Simulation summary

Compound  Symmetry  Method  Volume [A^3/atom]  expt.
Na4CaPd15  P4/mmm, #123  r2SCAN  15.9  -
BiCdO2Cl  P4mm  r2SCAN+D4  20.1  BiCdO2Cl (P21/m): volume 18.65 Å³/atom (293 K, diffraction)
ZnSiSe2  Pnma, #62  r2SCAN+rVV10  23.4  -
GeSb(PO4)3  R-3, #148  r2SCAN  12.4  -